crystal	symmetry	case	lab value	functional	result
brucite MgH2O2	-	-	volume 8.20 Å³/atom (diffraction)	PET-OMat-S+D3(BJ) (machine-learned potential)	volume per atom 8 Å³/atom
rock-salt tantalum carbide	-	+1.6% equibiaxial strain in (001), other strain components zero	-	GGA-PBEsol	basal-plane resistivity scaling figure of merit (ρ0λ) 7.059 10⁻¹⁶ Ω m²; (ρλ)_c 7.051 10⁻¹⁶ Ω m²; strain-induced change in total energy 14.80 meV atom⁻¹; mean in-plane stress σ∥ (positive = tensile) 13.02 GPa
delta′-niobium nitride	P63/mmc	-	-	GGA-PBE	density of states within about 0.2 eV of the Fermi energy 0.195 states/eV per atom; avg. Fermi velocity vF 4.879 10⁵ m/s
B1 scandium monosulfide	-	-	-	r²SCAN	density of states within about 0.2 eV of the Fermi energy 0.514 states/eV per atom; avg. Fermi velocity vF 7.509 10⁵ m/s; direction-averaged Drude plasma frequency 6.694 eV; directionally averaged resistivity–mean free path product 8.658 10⁻¹⁶ Ω m²